DFT results

crystal  symmetry  case  functional  remark  result  observed
CoAsO4  No. 109  -  r2SCAN+U  -  largest longitudinal e 0.29 C/m²; largest longitudinal d 0.8 pC/N; largest shear d 2.2 pC/N; size of hydrostatic d 0.1 pC/N; largest longitudinal g 7.1 mV m/N; largest thickness coupling k2 0.2 %  -
ZnBeTe2  No. 122  mobile holes (h⁺)  HSE06 + spin-orbit coupling  -  Seebeck coefficient at 300 K (doping 1e+18 per cm³) 445 μV/K; Seebeck coefficient at 300 K (doping 1e+19 per cm³) 252 μV/K; Seebeck coefficient at 300 K (doping 1e+20 per cm³) 93 μV/K; Seebeck coefficient at 300 K (doping 1e+21 per cm³) 28 μV/K  -
KLuS2 (potassium lutetium sulfide)  No. 166  -  HSE06 hybrid DFT  -  electronic permittivity 4.36; refractive index 2.09; birefringence 0.226; reflectance below the gap 0.124; electronic polarisability 12.5 Å³ per formula unit  -
SiSeS  No. 14  mobile holes (h⁺)  r2SCAN + spin-orbit coupling  -  Seebeck coefficient at 900 K (doping 1e+18 per cm³) 829 μV/K; Seebeck coefficient at 900 K (doping 1e+19 per cm³) 630 μV/K; Seebeck coefficient at 900 K (doping 1e+20 per cm³) 432 μV/K; Seebeck coefficient at 900 K (doping 1e+21 per cm³) 232 μV/K  -
KBa4Sb3O  No. 140  -  HSE06 hybrid DFT  -  electronic permittivity 6.75; refractive index 2.60; birefringence 0.029; reflectance below the gap 0.197; electronic polarisability 50.7 Å³ per formula unit  -
tetragonal potassium borohydride  -  -  r2SCAN meta-GGA  without LO-TO splitting  top optical phonon 2403 cm-1  KBH4 (Fm-3m): highest zone-centre phonon = 2312 cm⁻¹ (powder, 295 K, Raman)
NaAlMo2O8 (sodium aluminum molybdate)  No. 15  -  r2SCAN meta-GGA  -  mean phonon frequency (Na) 156 cm-1; mean phonon frequency (Al) 398 cm-1; mean phonon frequency (Mo) 302 cm-1; mean phonon frequency (O) 457 cm-1  -
ordered Ba0.75Ca0.25S  No. 65  -  r2SCAN+rVV10  -  rms displacement along one axis at 298 K (Ba) 0.096 Å; rms displacement along one axis at 298 K (Ca) 0.110 Å; rms displacement along one axis at 298 K (S) 0.105 Å  -